| Compound | Space group | Case | Theory | Remark | Highest optical phonon frequency at Γ [1/cm] | experiment |
|---|---|---|---|---|---|---|
| GeSi₅C₂ | Pmm2 | +3.6% axial strain in the [100] direction | DFT (r2SCAN) | without LO-TO splitting | 652 | - |
| NbRh₂ | Cmcm | - | SevenNet-0 (machine-learned potential) | without LO-TO splitting | 198 | - |
| Ba₂N₂Br | C2/c | -0.8% axial strain in the [100] direction | DFT (r2SCAN) | without LO-TO splitting | 1289 | - |
| MgCu₂Ga | P4/mmm | strained +3.6% in shear between [100] and [001] | SevenNet-l3i5 (machine-learned potential) | without LO-TO splitting | 306 | - |
| marcasite FeS2 | Pnnm | at 8 GPa | DFT (r2SCAN) | without LO-TO splitting | 489 | FeS2 (Pnnm) at ambient pressure: highest zone-centre phonon 455 cm⁻¹ (Raman scattering) |
| CrAgTe₄ | P2/m | - | PET-OMat-S (machine-learned potential) | not the ground state; without LO-TO splitting | 228 | - |
| PbTa₂O₆ | P4/mmm | - | DFT (PBEsol) | without LO-TO splitting | 881 | - |
| Mg₃YZn₄ | P4/mmm | - | DFT (PBEsol) | without LO-TO splitting | 257 | - |
| ZnPbF6 | R-3 | +1% uniaxial strain along [1-100] | PBE0+SOC | without LO-TO splitting | 586 | - |
| Ba₃Mg₂Cu₂As₄ | P3̄m1 | - | PET-OMat-S (machine-learned potential) | without LO-TO splitting | 278 | - |
| MnFePt2 | I-4m2 | - | DFT (PBEsol) | without LO-TO splitting | 225 | - |
| In3SbSe2 | I4/mmm | - | hybrid DFT (HSE06) | without LO-TO splitting | 157 | - |
| Y2CoCuC | P4/mmm | - | hybrid DFT (HSE06) | without LO-TO splitting | 782 | - |
| GeVTe₃ | R3̄ | cell parameters taken from GeCrTe₃ | r²SCAN+rVV10 | without LO-TO splitting | 290 | - |
| MgHgS2 | P-4m2 | - | DFT (r2SCAN) | without LO-TO splitting | 349 | - |
| CaMg₂Cd₂ | I4/mmm | cell parameters taken from CaMg₂Zn₂ | HSE12s | without LO-TO splitting | 280 | - |
| KBrF₂ | P6₃/mmc | - | PBE0-1/3+SOC | without LO-TO splitting | 526 | - |
| BeZn₃O₄ | P4̄m2 | - | DFT (r2SCAN) | without LO-TO splitting | 786 | - |
| antiperovskite La₃InO | Pm3̄m | - | SevenNet-l3i5 (machine-learned potential) | without LO-TO splitting | 261 | - |
| B₄CO₄ | I4̄ | - | DFT (r2SCAN) | without LO-TO splitting | 1172 | - |
| GaTeCl | P21/m | - | PET-OMat-S+D3(BJ) (machine-learned potential) | without LO-TO splitting | 378 | - |
| BaSr3Ni4Si4 | I4mm | at 1 GPa | PET-MAD-S 1.6 (machine-learned potential) | without LO-TO splitting | 350 | - |
| ScSn | Cmcm | - | DFT (LDA) | without LO-TO splitting | 236 | - |
| Mg₂Zn₂SnWO₈ | C2/m | - | DFT (r2SCAN) | without LO-TO splitting | 689 | - |